CuIn2BiSe2 (#119) / hybrid DFT (HSE06) / cell volume per atom: 29.0 Å³/atom
hcp Al (#194), -0.8% uniaxial strain along [0001] / MS2 / cell volume per atom: 16.4 Å³/atom; vs lab value: unstrained Al (Fm-3m): volume 16.60 Å³/atom (diffraction)
palmierite-type Ba3Nb2O8, -2.4% biaxial strain in the (0001) plane / DFT (PBEsol) / cell volume per atom: 16.5 Å³/atom; vs lab value: unstrained Ba3Nb2O8 (R-3m): volume 17.29 Å³/atom (diffraction)
Al2NP (P3m1), -1% biaxial strain in the (0001) plane / vdW-DF2 / cell volume per atom: 15.6 Å³/atom